According to sX-LDA, C₇H₆N₂ (P2₁) has a calculated E_g of 3.9 eV. According to rev-vdW-DF2, CN₆O (Pnma) (biaxially strained by +1.5% in the (001) plane) has a calculated E_g of 3.5 eV. At the HISS level, Ti3AsO2 (P-3m1) (on the lattice of Ti3PO2) shows a calculated E_g of 0.0 eV. According to PBE0, La₃YLu₂O₉ (P3m1) (uniaxial strain ε = +0.5% along [0001]) has a calculated E_g of 6.1 eV. According to RS-DDH, BeMnTe₂ (I4̄2d) has a calculated E_g of 2.8 eV. At the DFT (r2SCAN) level, InCuSn₈ (C222) shows a calculated E_g of 0.0 eV. At the DFT (r2SCAN) level, BeSnGe₂As₄ (I4̄2m) shows a calculated E_g of 0.0 eV. According to vdW-DF2, KPH (P1) (uniaxial strain ε = -1.5% along [100]) has a calculated E_g of 1.7 eV. In experiments on unstrained Xe (Fm-3m), the band gap is 9.3 eV (exciton series limit in absorption and reflection). According to r²SCAN+D3(BJ), Xe (Im3̄m) (sheared by +1.2% between the [001] and [110] axes) has a calculated E_g of 6.9 eV. According to MS-B86bl, Nb₇Mo (P4/mmm) (+1.5% equibiaxial strain in (110), other strain components zero) has a calculated E_g of 0.0 eV. At the hybrid DFT (HSE06) level, HfTi₂Ga₄ (Immm) (at 16 GPa) shows a calculated E_g of 0.0 eV. According to hybrid DFT (HSE06), Ce₃Ni₂B₂N₃ (I4/mmm) (biaxially strained by -0.5% in the (001) plane) has a calculated E_g of 0.0 eV. At the hybrid DFT (HSE06) level, Sc₃InO (Pm3̄m) (uniaxial [111] strain of +1.5%, laterally clamped) shows a calculated E_g of 0.0 eV. According to hybrid DFT (HSE06), Bi2SbAsS6Se2 (P1) (on the lattice of In2SbAsS6Se2) has a calculated E_g of 2.4 eV. At the hybrid DFT (HSE06) level, Lu₃CuO₆ (P1̄) shows a calculated E_g of 1.8 eV. At the r²SCAN+rVV10 level, NiVO₄ (C2/m) (uniaxial [010] strain of +3%, laterally clamped) shows a calculated E_g of 0.0 eV. At the HSE06+D3(BJ) level, OF2 (Pnma) shows a calculated E_g of 5.3 eV. According to DFT-LDA, CdSb₂ (P3̄m1) has a calculated E_g of 0.0 eV. At the HSE06+D3(BJ) level, Hf2TiS6 (C2/m) (on the lattice of Hf2TiSe6) shows a calculated E_g of 1.6 eV. At the hybrid DFT (HSE06) level, Sn₃Pb₃C₄Ge₂ (Pmm2) (uniaxial strain ε = -3% along [100]) shows a calculated E_g of 0.0 eV. At the HSE06@PBE level, Sr₃Ta₂O₈ (R3̄m) (uniaxial strain ε = +2% along [11̄00]) (remark: doubtful: the cells may differ in a second way, such as a distortion that only some of them made, so their differences needn't come from the stated change) shows a calculated E_g of 5.7 eV. At the MS-B86bl level, Cu₂In (I4/mmm) shows a calculated E_g of 0.0 eV. According to r²SCAN+D3(BJ), AlPGeS (P3m1) (keeping the AlPSiS lattice) has a calculated E_g of 1.1 eV. According to r²SCAN+SOC, CuTa₂Sb₃ (P4̄m2) has a calculated E_g of 0.0 eV. At the DFT-LDA level, Y3Te2S2 (C2/m) shows a calculated E_g of 0.0 eV. According to DFT (PBEsol), TiWCo9Cu (R3m) (+1.5% uniaxial strain along [1-100]) has a calculated E_g of 0.0 eV. At the WC level, Ag2HgPbS2Te2 (Aem2) shows a calculated E_g of 0.0 eV. According to DFT-LDA, Ti2Ag3 (Cmcm) has a calculated E_g of 0.0 eV. According to MN12-SX, Ba₂Au₄Zn₃Ga (P4̄m2) has a calculated E_g of 0.0 eV. According to SOGGA, MgRh₄ZnGa₂ (P4/mmm) (67% unlike-species pairs, P4/mmm ordering) has a calculated E_g of 0.0 eV. At the DFT (r2SCAN) level, Rh₆PdCu (C2/m) (+1.5% equibiaxial strain in (001), other strain components zero) shows a calculated E_g of 0.0 eV. At the DFT-LDA level, Ca₂PdH₄ (I4/mmm) shows a calculated E_g of 0.4 eV.